DFT results

With r2SCAN meta-GGA, we obtain for the SrLaAgSe3(001) surface [P21/m, #11] (9.7 Å thick layer) (remark: doubtful: it includes the strain energy of another functional's geometry) a γ_surf of 0.40 J/m^2. With CAM-B3LYP, we obtain for a neutral Fr vacancy in FrCuCl3 [C2/c] (30-atom cell) a computed max. energy gap near E_F of 2.570 eV, a computed occupied-unoccupied gap of 2.389 eV, a total magnetization of the cell of 7 μ_B and a max. atomic spin moment m_s of 0.732 μ_B. With SevenNet-0 (machine-learned potential), we obtain for Ba7GaBi2O2 [I4/mmm, #139] a G_H of 10.82 GPa, a VRH Young's modulus of 29.31 GPa, an elastic modulus C11 of 50.44 GPa, an elastic modulus C12 of 31.74 GPa, an elastic modulus C13 of 27.53 GPa and an elastic modulus C33 of 35.49 GPa. Calculations on Li2Nb2Se3S [P3m1, #156] with GGA-PBEsol yield an E_f of -1.21 eV/atom. With r2SCAN meta-GGA, we obtain for a neutral Mg vacancy (next to 10 Mg and 2 Zr) in Mg14ZrNi [P-6m2] (32-atom cell, from the pure elements) a ΔE_f of 1.41 eV. With GGA-PBEsol, we obtain for V(O) (q = 0) (site 1 of 4) in W2ReO9 [Cmmm, #65] (supercell of 24 atoms) an average DOS within approximately ±0.4 eV of the Fermi level of 0.258 states/eV per atom. Calculations on PbSnTe2 [Amm2, #38] with rSCAN (remark: doubtful) yield a harmonic mean of the directional hole effective masses of 0.143 m_e. Measurements on Pb0.50Sn0.50Te (alloy) find a hole mass of 0.385 m_e (4.5e+20 carriers per cm³, 77 K, electric susceptibility mass, p-type, infrared reflectivity). Calculations on a neutral O vacancy (site 4 of 8) in Cd3Ga2HfO8 [Cm] (28-atom cell) with HSE12 yield a computed max. energy gap near E_F of 2.822 eV and a computed occupied-unoccupied gap of 2.822 eV. Calculations on V(Se) (q = 0) in TiSn3S6Se2 [P-3m1, #164] (supercell of 36 atoms) with B3PW91 (remark: doubtful: the cells may differ in a second way, such as a distortion that only some of them made, so their differences needn't come from the stated change) yield a computed max. energy gap near E_F of 1.388 eV and a computed occupied-unoccupied gap of 1.388 eV. With HSE06 hybrid DFT, we obtain for the TiIrGe(010) surface [Pnma, #62] (3.9 Å thick layer) an electron work function of 4.53 eV. With AM05, we obtain for RbNbCl6 [R-3, #148] (remark: doubtful) a harmonic mean of the directional hole effective masses of 2.542 m_e. With rVV10, we obtain for Ti2NbMoSe8 [P1, #1] an average DOS within approximately ±0.4 eV of the Fermi level of 0.573 states/eV per atom. Calculations on Ag3O4 [P21/c, #14] with r2SCAN meta-GGA yield a unit-cell edge length a of 3.601 Å, a unit cell dimension b of 9.237 Å, a c of 5.678 Å, a crystallographic density D_x of 7.040 g cm⁻³, a mean nearest-neighbour distance of 2.036 Å and a conventional-cell β of 104.5 degrees. When it is measured, a = 3.579, b = 9.208, c = 5.677 Å (X-ray diffraction, on the paper's own axes). Calculations on the BaSrPt2Ga2(11-20) surface [P-3m1, #164] (4.4 Å thick layer) with GGA-PBEsol yield a computed energy gap of 0.00 eV. With LAK, we obtain for a neutral Sn vacancy in MgPtSn [F-43m] (24-atom cell, from the pure elements) (remark: doubtful) a ΔE_f of 2.06 eV. With SevenNet-l3i5 (machine-learned potential), we obtain for SrYAgSe3 [P21/m] a bulk modulus of 45 GPa. Calculations on a 2D form of SnHgSe2 [R3m, #160] (3-layer stack) with DFT-LDA yield a cleavage energy E_cl of 0.35 J/m^2. Calculations on BeCdSn2P4 [I-4, #82] with HSE06 hybrid DFT yield an E_f of -0.19 eV/atom. With r2SCAN meta-GGA, we obtain for Si(C) in Yb2CN2O2 [P-3m1, #164] (1 of 4 replaced) a unit-cell edge length a of 3.645 Å, a c of 8.356 Å, an avg. dopant–NN distance (2 neighbors) of 1.577 Å and a relative variation of the volume per atom of 2.555 %. With optB88-vdW, we obtain for a slab cut parallel to the (110) plane of RuNi2Cu2Al5 (roughly 8 angstroms thick, using the ordered phase's crystallographic axes) an average DOS within approximately ±0.2 eV of the Fermi level of 0.412 states/eV per atom. With GGA-PBEsol, we obtain for Nb substituting for Si (site 2 of 4) in SiO2 [P1] (12.5% Nb) a total magnetization of the cell of 1 μ_B. Calculations on Sb(Sn) (next to 6 Se) in Sn2Ge3SSe4 [Cm, #8] (1 of 6 replaced) with GGA-PBEsol (remark: doubtful) yield a substitutional energy of 0.91 eV. With HISS, we obtain for the (110) surface of YPd2Sn [Fm-3m] (9.5 Å film) (remark: doubtful: it includes the strain energy of another functional's geometry) a γ_surf of 1.11 J/m^2. With r2SCAN meta-GGA, we obtain for Ti(Y) (site 1 of 3) in Y3Sc2In2N7 [R3m, #160] (1 of 9 replaced) a substitutional energy of 0.82 eV. With SG4, we obtain for Ca substituting for Ta in rock-salt TaC [Fm-3m] (1 in 27) an average DOS within approximately ±0.4 eV of the Fermi level of 0.292 states/eV per atom. With r2SCAN meta-GGA, we obtain for the WAg(110) surface [Cmme, #67] (10.3 Å thick layer) a mean nearest-neighbour distance of 2.636 Å, a slab thickness between the outermost nuclei of 8.843 Å and a shortest nearest-neighbor distance of 2.498 Å. Calculations on the Sc5HfN4(100) surface [C2/m, #12] (6.7 Å thick layer) with GGA-PBEsol yield an average DOS within approximately ±0.2 eV of the Fermi level of 0.649 states/eV per atom. With PBEsol+DMFT, we obtain for S(Cl) (site 1 of 2) in Na2PbMnCl6 [R3, #146] (1 of 24 replaced) a maximum long-time d-shell magnetic moment in the paramagnetic phase of 4.868 μ_B and a largest unscreened (instantaneous) d-shell local moment of 4.881 μ_B. Calculations on MgZr4N5 [I4/m, #87] with MACE-MPA-0 (machine-learned potential) yield a bulk modulus of 215 GPa. Calculations on the BaMgS2(001) surface [Pnma, #62] (20.7 Å thick layer) with HISS (remark: doubtful: it includes the strain energy of another functional's geometry) yield a γ_surf of 0.61 J/m^2. Calculations on a neutral F interstitial in 2H-AgNiO2 [P63/mmc] (32-atom cell) with HSE06 hybrid DFT yield a total magnetization of the cell of 9 μ_B. Calculations on the SrCaMgP2(010) surface [Cmc21, #36] (8.2 Å thick layer) with HSE06 hybrid DFT yield a γ_surf of 0.89 J/m^2.